First-principles data

| Crystal | Symmetry | Case | Theory | Remark | Calculated Eg (direct) [eV] | experimental value |
|---|---|---|---|---|---|---|
| ordered Hg0.25Mg0.75S | Pm | at 4.5 GPa | HSE06@PBE | - | 2.969 | - |
| Zn2PI | P3m1 | - | GW (G0W0 from PBE) | - | 1.690 | - |
| wurtzite cuprous iodide | - | - | PBEsol0 | - | 2.449 | CuI (γ, zincblende, F-43m): band gap = 3.12 eV (0 K, direct) |
| ordered InP0.8As0.2 | Imm2 | - | optB88-vdW | doubtful: the gap is so narrow that the bands may be crossed or inverted | 0.047 | - |
| Pb2ZrSnO6 | P4mm | - | HSE06@PBE | - | 3.711 | - |
| stannic oxide | P4_2/nmc | - | rSCAN | - | 1.602 | SnO2 (P42/mnm): band gap = 3.7 eV (n-type) |
| ordered Zn0.5Cd0.5S0.5Se0.5 | Pm | +2% uniaxial strain along [010] | PBEsol | - | 0.851 | Zn0.5Cd0.5S0.5Se0.5 (wurtzite, P63mc): band gap = 2.45 eV (film, 300 K, optical transmission) |
| Sn3Ge3N8 | C2 | +0.5% uniaxial strain along [100] | PBE | - | 0.502 | - |
| Ca2Cd2SbAsI2 | Fmm2 | +2.4% shear strain between [001] and [100] | GLLB-SC | - | 2.460 | - |
| ordered In0.25Ga0.375Al0.375N | Pm | -3% biaxial strain in the (001) plane, other dimensions held | PBEsol+D3(BJ) | - | 1.147 | - |
| Al4B3P7 | Cm | -0.5% biaxial strain in the (001) plane | PBE | - | 0.877 | - |
| YAlO3 | R-3c | - | PBE | - | 5.169 | - |
| InGaAl2O6 | R3 | +1% biaxial strain in the (0001) plane | PBE0@PBE | - | 5.102 | - |
| ilmenite-type potassium metaantimonate | - | - | HSE06 | - | 4.669 | - |
| CsKO | F-43m | +0.8% biaxial strain in the (111) plane | PBE0 | - | 4.521 | - |
| ordered Ge0.5Si0.5O2 | Cmmm | on the lattice of SnSiO4 | HSE06@PBE | - | 2.889 | - |
| ordered PbSe0.25S0.75 | Pm-3m | +2.4% biaxial strain in the (001) plane, other dimensions held | PBE | - | 0.528 | - |
| wurtzite aluminium antimonide | P6_3mc | - | PBEsol0 | - | 2.130 | AlSb (F-43m): smallest direct gap = 2.22 eV (300 K) |
| ordered In0.5Al0.5P | P-4m2 | - | SCAN | - | 2.112 | In0.5Al0.5P (alloy, F-43m): smallest direct gap = 2.61 eV (film, 6e+17 carriers per cm³, p-type cladding layer in laser structure, photoreflectance) |
| rock-salt BaTe | Fm-3m | +1.2% uniaxial strain along [001] | GW (G0W0 from PBE) | - | 2.875 | - |
| Ge3Hf3N8 | P-6 | - | HSE06@PBE | - | 2.909 | - |
| Li2AsPS6 | Cm | +3% biaxial strain in the (100) plane | r2SCAN | - | 2.145 | - |
| ordered Sn0.5Ge0.25Si0.25O2 | Pmmm | +4.5% shear strain between [010] and [100] | PBE | - | 1.162 | - |
| In3P2As | Imm2 | - | r²SCAN+D3(BJ)-ATM | - | 0.741 | - |